Calculated properties

When SrF2 (P63mc) is calculated with r²SCAN, the V/N is 15.8 Å3/atom. Experimentally, SrF2 (Fm-3m) has a volume of 15.54 Å³/atom (diffraction).